Simulation summary

Formula, Symmetry, System, experimental value, Theory, Remark, Result
MgScZr2, P4mm, -, -, DFT-r2SCAN, -, calculated VBM–CBM gap 0.00 eV
ScPdCu, Cmcm, "neutral Pd vacancy, 36-atom cell", -, DFT-r2SCAN, -, density of states within about 0.4 eV of the Fermi energy 0.642 states/eV per atom
V3SiC, Cmcm, "P on the C site, 1 out of 6", -, PET-OMat-S (machine-learned potential), -, substitution energy 1.52 eV
CsRb3Zn2Sn2, Pm, "Ga on the Zn site, 1 out of 8", -, DFT-HSE06, doubtful: it includes the strain energy of another functional's geometry, substitution energy 0.35 eV
Ba3Ge4, Immm, "(100) surface, 6.4 Å film", -, DFT-r2SCAN, -, work function Φ 2.76 eV
Ba2La6Te3S5, Imm2, -, -, vdW-DF3-opt2, -, density of states within about 0.4 eV of the Fermi energy 0.565 states/eV per atom
V2AlC MAX phase, P63/mmc, -, -, OFR2, -, density of states within about 0.4 eV of the Fermi energy 0.551 states/eV per atom
Ta2PdS6, C2/m, "C substituting for S (site 3 of 3), 1 in 18", -, DFT (LDA), doubtful: it includes the strain energy of another functional's geometry, substitution energy 4.02 eV
K2Li4AsSb, Pmm2, "Te on the Sb site, 1 out of 4", -, DFT-r2SCAN, -, lattice parameter along the a axis 4.591 Å; length of lattice vector b 6.809 Å; lattice constant c 6.662 Å; average of the 6 shortest interatomic distances from the doping site 2.824 Å; relative change in volume per atom 2.272 %
Rb7Au5O2, Immm, -, "a = 5.685, b = 9.328, c = 16.647 Å (diffraction, on the paper's own axes)", DFT-PBEsol, doubtful: this method may have relaxed the cell to another structure than the given one, lattice parameter along the a axis 5.305 Å; length of lattice vector b 9.867 Å
CoB2SnO6, R-3, "Bi on the Sn site, 1 out of 4", -, DFT-PBEsol, doubtful, calculated widest gap in the density of states around E_F 0.895 eV
Zr2ScPt3Zn3, Amm2, -, -, DFT-r2SCAN, -, E_f -0.93 eV atom⁻¹
Ag2CdGeSe2Te2, C2, -, -, BEEF-vdW, "doubtful: the k-points may have missed a band edge, or a crossing of bands", calculated occupied-unoccupied gap 0.079 eV
V5Si3, P63/mcm, -, -, SG4, -, density of states within about 0.4 eV of the Fermi energy 0.942 states/eV per atom
Sc2IrCoGa4(010), Amm2, 10.2 Å thick layer, -, BLYP, -, density of states within about 0.2 eV of the Fermi energy 0.786 states/eV per atom
Ba3SiO5, I4/mcm, "Mn substituting for Si, 1 in 4", -, DFT-r2SCAN, -, lattice parameter along the a axis 7.279 Å; lattice constant c 11.44 Å; average of the 4 shortest interatomic distances from the doping site 1.763 Å; relative change in volume per atom 0.926 %
SrAg2GeS4, I222, "Cu substituting for Ag, 1 in 8", -, DFT-r2SCAN, -, substitution energy -0.02 eV
InSnI3(110), C2/m, 8.6 Å thick layer, -, r2SCAN+SOC, doubtful: it includes the strain energy of another functional's geometry, surface formation energy 0.09 J/m2
Au3Te6BrCl2, P1, -, -, rVV10, -, E_f -0.30 eV atom⁻¹
CdHg2Se2Te, Cm, "S on the Te site, 1 out of 6", -, DFT-r2SCAN, -, substitution energy -0.18 eV
Ruddlesden-Popper dibarium stannate, -, "vanadium on the Sn site, 1 out of 5", -, DFT-HSE06, -, lattice parameter along the a axis 4.126 Å; lattice constant c 13.21 Å; average of the 6 shortest interatomic distances from the doping site 1.965 Å; relative change in volume per atom -1.627 %
Pb2CdSeTe2(110), C2/m, 8.3 Å thick layer, -, HISS, -, calculated VBM–CBM gap 1.93 eV
SnGeSSe3, P3m1, "Sb substituting for Ge (next to 6 Se), 1 in 6", -, r2SCAN+rVV10, doubtful, total magnetic moment per cell 0.261 μB; largest local spin magnetic moment μ_spin 0.026 μB
Mo3PbO8, Immm, -, -, SevenNet-l3i5 (machine-learned potential), -, V/N 13.1 Å³ per atom
SrPd2Ga5, Immm, "La on the Sr site, 1 out of 4", -, DFT-r2SCAN, -, substitution energy -0.72 eV
RbNbS3, Cmc21, -, -, DFT-PBEsol, -, softest optical mode frequency at q = 0 (negative if unstable) -55.77 cm-1
Bi3Te2S, P-3m1, -, -, HISS+SOC, -, calculated widest gap in the density of states around E_F 0.376 eV; calculated occupied-unoccupied gap 0.376 eV
gallium orthotantalate, Pnc2, "neutral Ta-site vacancy, 24-atom supercell", -, DFT-r2SCAN, -, mean radial displacement of the defect's first coordination shell (positive outward) 0.107 Å; maximum host-atom displacement Δr_max 0.184 Å
D03 triiron aluminide, -, "Nb on the Fe site (next to 4 Al and 4 Fe), 1 out of 24", -, DFT-r2SCAN, -, density of states within about 0.4 eV of the Fermi energy 0.734 states/eV per atom; DOS spin polarization near E_F -52.21 %; total magnetic moment per cell 52.62 μB; largest local spin magnetic moment μ_spin 2.581 μB
Rb2ZnP2Se6, P-1, -, -, DFT (LDA), -, calculated widest gap in the density of states around E_F 1.573 eV; calculated occupied-unoccupied gap 1.573 eV
MnAu2Ag(100), I-4m2, 6.0 Å thick layer, -, TASK, -, calculated VBM–CBM gap 0.00 eV
Lu4Zr3O12, P-1, "neutral O-site vacancy (site 6 of 6), 38-site supercell, all Δμ = 0 relative to the elemental phases", -, DFT-r2SCAN, -, E_f 6.85 eV